Computed values

formula, symmetry, case, experimental value, method, remark, result
TaNbCN, R-3m, -, -, AM05, -, density of electronic states g(E) within roughly 0.2 eV on either side of the Fermi level 0.275 states/eV per atom
AgAs2AuEu2, "P-6m2, #187", +3% strain applied along the [1-100] axis, -, r2SCAN, -, magnetic moment 2.3 μB per atom
HfZrTiS6, Cm, -, -, r2SCAN+D3(BJ), -, calculated minimum vertical band gap 0.761 eV
NpP, P-6m2, -, NpP (Fm-3m): ordered moment 2.2 μB (for Np), r2SCAN-L, -, density of electronic states g(E) within roughly 0.2 eV on either side of the Fermi level 1.802 states/eV per atom; average v_F 1.310 10⁵ m/s; spin polarisation of the electronic states near the Fermi level 94.77 %; maximum local spin moment 3.795 Bohr magnetons; ΔE relative to the B1 phase 334.5 meV atom⁻¹
BaI4V, "P2/m, #10", -, -, r2SCAN+rVV10, -, maximum local spin moment 2.669 Bohr magnetons
PbSSe, "P4/mbm, #127", -, -, HSE06, -, calculated band-gap energy 0.4 eV
Al5CuRh4, "P4/mmm, #123", +2.4% isotropic strain within the (001) plane, -, HSEsol, doubtful, density of electronic states g(E) within roughly 0.2 eV on either side of the Fermi level 0.174 states/eV per atom
Ge2Os2Y, "I4/mmm, #139", -, -, PBEsol, -, lowest optical-branch frequency at the BZ center (negative for an imaginary mode) 83.14 cm-1
Pb3SSeTe, "C2/m, #12", +1.2% isotropic strain within the (100) plane, -, HSE06, -, electron effective mass m* 0.15 m_0
Pb5GeO8, P-1, -1% biaxial strain in the (001) plane, -, vdW-DF-cx, doubtful, electron effective mass m* 1.30 m_0
Ga2AlAs3, Cmc21, Cmc21 order with 56% unlike pairs, -, PBEsol, -, energy relative to the Cmc21 ordering with 33% unlike pairs 1.363 meV atom⁻¹
Eu2Zn7Al, P-4m2, -, -, PBEsol, doubtful, density of electronic states g(E) within roughly 0.2 eV on either side of the Fermi level 1.169 states/eV per atom; spin polarisation of the electronic states near the Fermi level 55.10 %